crystal  space group  case  lab value  method  remark  result
La3AlS  Pm-3m, No. 221  -  -  PET-OMat-S (machine-learned potential)  without LO-TO splitting  highest zone-center phonon 356 cm-1
Lu5C  R-3m  -  -  DFT-PBEsol  -  density of states within about 0.2 eV of the Fermi level 1.002 states/eV per atom; shear modulus (Hill average) 30.79 GPa; Young's modulus (Hill average) 78.18 GPa; elastic constant C11 121.8 GPa; elastic constant C12 39.68 GPa; elastic constant C13 18.64 GPa
TaBiO5  C2/c  -  -  r2SCAN+D3(BJ)  -  mean electronic relative permittivity 3.963; long-wavelength refractive index (mean over directions) 1.991
CrP4  Immm, No. 71  -  -  DFT-HSE06  doubtful: it relaxed to a cell whose proportions differ from the given one's by over 8%  calculated band gap 0.00 eV
HgZnS2  P3m1  -  -  DFT-HSE06  -  calculated smallest direct gap 1.252 eV
KCuCl2  I-42d  +0.75% biaxial strain in the (001) plane  -  DD-RSH-CAM  -  calculated smallest direct gap 5.266 eV
LaTiPt2Al  I-4m2, No. 119  -  -  SCAN  -  calculated band gap 0.00 eV
chalcopyrite-type ZnSnP2  -  +2% (001) biaxial strain  -  DFT-PBEsol  -  energy relative to the unstrained cell 5.652 meV/atom; mean in-plane stress, positive in tension 2.040 GPa
K2Li2SeTe  P4mm, No. 99  uniaxially strained by -2.4% along [110]  -  r2SCAN+D3(BJ)  -  energy relative to the unstrained cell 2.285 meV/atom; uniaxial stress, positive in tension -1.180 GPa
MgSe  P42/mnm, No. 136  -  -  DFT-HSE06  -  volume 27.4 Å³/atom
Mg2Zn2S3O  Cm  -  -  DFT-PBEsol  -  highest zone-centre vibration of the computed cell 538.8 cm⁻¹; energy of mixing from MgZnS2 and MgZnO2 in the Cm structure 66.46 meV/atom
A15 Mo3Ir  -  -  -  DFT (LDA)  -  formation energy -0.11 eV/atom
Ag4LiI5  R-3m  on the lattice of Na4LiI5  -  DFT-r2SCAN  without LO-TO splitting  highest zone-center phonon 199 cm-1
Ni6Zn2C  Fm-3m, No. 225  -  -  HSEsol  -  calculated band gap 0.00 eV
CoIr3Sb4Te4  R3, No. 146  -  -  DFT-HSE06  -  highest zone-centre vibration of the computed cell 248.1 cm⁻¹; energy of mixing from IrSbTe and CoSbTe in the P213 structure 6.396 meV/atom
ScRuGa  P-62m  -  -  r2SCAN+SOC  -  formation energy -0.68 eV/atom
delta′-NbN  P63/mmc  -  -  DFT-HSE06  -  density of states within about 0.4 eV of the Fermi level 0.149 states/eV per atom
YVO4  Cmcm  -  -  DFT-r2SCAN  -  formation energy -3.24 eV/atom
BaMg2P2  I4/mmm  -  -  DFT-PBEsol  -  lowest optical phonon at the zone centre (negative if imaginary) 61.20 cm⁻¹; mean lattice thermal conductivity at 300 K 3.602 W/(m K); lattice thermal conductivity across the c axis at 300 K 4.448 W/(m K); mean lattice thermal conductivity at 300 K with a single isotope of each element 3.696 W/(m K)
CrSi2  Fddd  +3% biaxial strain in the (001) plane  unstrained CrSi2 (P6422): highest zone-centre phonon = 456 cm⁻¹ (single crystal, 295 K, circularly polarised Raman)  DFT-HSE06  without LO-TO splitting  highest zone-center phonon 526 cm-1
CaScCu2Pb2  P-3m1  +1% biaxial strain in the (0001) plane  -  DFT (LDA)  -  density of states within about 0.2 eV of the Fermi level 0.460 states/eV per atom; mean in-plane stress, positive in tension 1.496 GPa
Cr2B  I4/mcm  -  -  PBEsol+DMFT  -  largest lasting moment of a d shell in the paramagnet 0.216 μB; largest instantaneous moment of a d shell 1.911 μB; mass enhancement of the quasiparticles 1.254
Zn5SSe3Te  R3m, No. 160  -  -  r2SCAN+rVV10  doubtful: it includes the strain energy of another functional's geometry  formation energy -0.77 eV/atom
NaAlTe2  I-42d, No. 122  -  -  DFT-PBEsol  -  hole mass (harmonic mean over directions) 0.444 m_e; elastic constant C11 48.01 GPa; elastic constant C12 20.79 GPa; elastic constant C13 20.18 GPa; elastic constant C33 17.43 GPa
Mn5Ge  P-3m1  -  -  DFT-PBEsol  without LO-TO splitting  highest zone-center phonon 306 cm-1
KBa2InBr6  R3, No. 146  -  -  DFT-PBEsol  without LO-TO splitting  highest zone-center phonon 130 cm-1
AuBe5-type ZrNi5  F-43m  -  -  DFT-r2SCAN  -  volume 12.2 Å³/atom
In5GaAs6  P31m  -  -  PET-OMat-S (machine-learned potential)  -  shear modulus (Hill average) 26.90 GPa; Young's modulus (Hill average) 68.12 GPa; highest zone-centre vibration of the computed cell 225.9 cm⁻¹; energy of mixing from InAs and GaAs in the P63mc structure 5.031 meV/atom; Poisson's ratio (Hill average) 0.266; Vickers hardness (empirical estimate) 4.061 GPa
Ba5Ta4O15  P-3m1  +1.6% uniaxial strain along [1-100]  -  DFT-PBEsol  without LO-TO splitting  highest zone-center phonon 846 cm-1
BaBi2O6  P-31m, No. 162  -  optical gap = 2.6 eV (diffuse reflectance)  HISS  -  calculated band gap 3.60 eV
BaSrBi2S5  Cm, No. 8  sheared by +3.6% between the [100] and [010] axes  -  DFT-PBEsol  -  lowest optical phonon at the zone centre (negative if imaginary) 57.99 cm⁻¹; mean electronic relative permittivity 9.750; long-wavelength refractive index (mean over directions) 3.122
CaAg2Ge2  I4/mmm, No. 139  uniaxially strained by +1% along [110]  -  DFT-r2SCAN  -  lowest optical phonon at the zone centre (negative if imaginary) 62.01 cm⁻¹